DFT results

AM05 run on CoCu (C2/m), (100) surface, 4.0 Å film finished: work function φ = 4.75 eV
SevenNet-0 (machine-learned potential) run on Ge2Si3C3Sn2 (P3m1, No. 156), neutral lithium in an interstitial position, 30-atom cell, chemical potentials of the pure elements finished: formation energy = -0.14 eV
PBE run on elemental rhodium(111) slab, 11.1 Å thick finished: surface formation energy = 2.02 J/m²
AM05 run on TaSiAs (P4/nmm, No. 129), substitutional germanium impurity at the silicon site, 1 in every 8 substituted finished: DOS near EF (about ±0.4 eV) = 0.242 states/eV per atom
r²SCAN run on ZrSiC2 (R3m, No. 160), neutral silicon monovacancy, supercell of 64 atoms finished: average displacement of first-nearest-neighbor atoms away from the defect site = 0.465 angstrom, largest host-atom relaxation distance = 0.562 angstrom
PBE run on ordered Hf0.5Ti0.5S2(010) slab (Pc, No. 7), 11.9 Å thick finished: surface formation energy = 0.35 J/m²
r²SCAN run on LuNi2B2C (I4/mmm) finished: DOS near EF (about ±0.2 eV) = 0.467 states/eV per atom
PW91 run on chalcopyrite zinc silicon diphosphide finished: theoretical minimum direct band gap = 1.367 eV; vs expt.: smallest direct gap 3.03 eV (80 K, thermoreflection)
PBEsol run on Ni-Cu-Al compound Ni3CuAl4 (P4/mmm, No. 123), substitutional palladium impurity at the nickel site (site 2 of 3), 1 in every 12 substituted finished: DOS near EF (about ±0.4 eV) = 0.318 states/eV per atom
PET-OMat-S+D3(BJ) (machine-learned potential) run on In2Al2P3As (Cm), neutral P vacancy (next to 1 Al and 3 In), under +0.5% of biaxial strain in the (001) plane (on the ordered crystal's own axes), 48-atom cell, from the pure elements finished: formation energy = 2.52 eV
PBE run on Y-Rh-Zn compound Y2RhZn (P4/mmm, No. 123), neutral rhodium monovacancy, supercell of 32 atoms finished: DOS near EF (about ±0.4 eV) = 0.720 states/eV per atom
PBE+D3 run on In3GaSe3S (P3m1, No. 156), neutral antisite sulfur on the selenium sublattice (site 3 of 3), 32-atom cell, chemical potentials of the pure elements (remark: doubtful: it includes the strain energy of another functional's geometry) finished: formation energy = -0.25 eV
PBEsol run on Sn2Si4C5Ge (Cm), neutral C interstitial, 36-atom cell, from the pure elements finished: formation energy = 3.65 eV
HSE06@PBE run on ferroelectric LiNbO3 (R3c), (11-20) surface, 10.3 Å film finished: theoretical energy band gap = 5.05 eV; vs expt.: bulk LiNbO3 (R3c): optical gap 3.79 eV
LDA run on PbGeSi4 (P3m1, No. 156) finished: DOS near EF (about ±0.4 eV) = 0.130 states/eV per atom
LDA run on ScZnAlO4 (R3m), (11-20) surface, 8.0 Å film finished: VBM depth below vacuum = 6.13 eV
HSE06 run on magnesium zinc oxide MgZn2O3 (Imm2, No. 44) finished: theoretical energy band gap = 3.10 eV; vs expt.: MgZn2O3 (alloy, P63mc): band gap 3.99 eV (film, optical transmission)
CHGNet 0.3.0 (machine-learned potential) run on lithium scandium sulfide LiScS2 (P-6m2, No. 187) finished: mean atomic volume = 21.2 A^3/atom
r²SCAN run on In4GaBi5 (I-4m2), (100) surface, 4.8 Å film finished: VBM depth below vacuum = 4.58 eV
LDA run on FeB-type TiSi (Pnma), (010) surface, 9.1 Å film finished: work function φ = 3.92 eV
PBEsol run on Au-Cu compound Au3Cu (Pm-3m, No. 221) finished: formation energy from the elements = -0.03 eV per atom; vs expt.: Au3Cu (phase not stated): formation enthalpy -16.1 kJ/mol (298 K)
MACE-MPA-0 (machine-learned potential) run on ordered Mg0.5Zn0.5O (Pmc2_1, No. 26) finished: formation energy from the elements = -2.18 eV per atom
PBEsol run on Sc3SbTe6, sheet finished: theoretical energy band gap = 0.52 eV
PBEsol run on AuScO2 (P63/mmc) finished: mean atomic volume = 13.6 A^3/atom